Calculated properties

With DFT-PBEsol, we obtain for AlGa3O6 (Cm) (+1% biaxial strain in the (010) plane) (remark: doubtful) a direction-averaged hole mass mh (harmonic mean) of 3.296 m_0.
Calculations on Mo₂V₂O₁₁ (R-3m, #166) (-1% uniaxial strain along [0001]) with r2SCAN+D3(BJ)-ATM yield a conduction-band effective mass of 0.69 m_0.
Calculations on Ir₃TiO₈ (Cmmm, #65) (+1% uniaxial strain along [001]) with SevenNet-0 (machine-learned potential) yield a volume per atom of 11.0 Å^3/atom.
Calculations on B2 TaRu (Pm-3m) with DFT-PBE yield a density of 14.68 g/cm^3, an average distance from each atom to its closest neighbor of 2.747 Å, an a-axis length of 3.171 Å and an average of the 8 shortest interatomic distances from the Ta site of 2.747 Å. When it is measured, a = 3.187 Å (diffraction). When TaRu (L1_0, P4/mmm) is measured, the density is 14.83 g/cm³.
With DFT-PBE, we obtain for Ni₃PtIr₃Fe (P-4m2, #115) a magnetization M of 0.42 μ_B/atom.
Calculations on GaYSc₃N₅ (Cm, #8) with DFT-PBEsol yield a computed minimum direct band gap of 1.199 eV.
Calculations on ZnPdMn₂ (P4/mmm, #123) (+2.4% biaxial strain in the (001) plane, other dimensions held) with DFT-PBE (remark: not the ground state) yield a computed electronic band gap of 0.00 eV.
Calculations on Ni3Au3Sn2 (Pm) (on the lattice of Ni3Cu3Sn2) with DFT-PBE yield an electronic DOS in a window of about ±0.2 eV centered on the Fermi energy of 0.483 states/eV per atom.
Calculations on CaCu5-type Co₅Gd (-1.5% uniaxial strain along [0001]) with WC yield an electronic DOS in a window of about ±0.2 eV centered on the Fermi energy of 1.692 states/eV per atom, a spin polarisation in the vicinity of the Fermi level of -77.08 % and a maximum atom-resolved spin moment of 6.773 Bohr magnetons.
Calculations on MnNb₂B₂ (P4/mbm, #127) (spins ferromagnetic) with DFT-PBEsol yield an a-axis length of 5.800 Å, a c-axis lattice parameter of 3.278 Å, a density of 7.904 g/cm^3 and an average distance from each atom to its closest neighbor of 2.153 Å.
With PBEsol+U, we obtain for Hf₂CaBaO₆ (Amm2, #38) a computed minimum direct band gap of 4.075 eV.
Calculations on vacancy-ordered double perovskite cesium hexachlorotitanate with DFT-PBEsol yield a density of 3.293 g/cm^3, an average distance from each atom to its closest neighbor of 2.626 Å and an average of the 6 shortest interatomic distances from the Ti site of 2.344 Å. Experimentally, it has a density of 3.28 g/cm³ (298 K).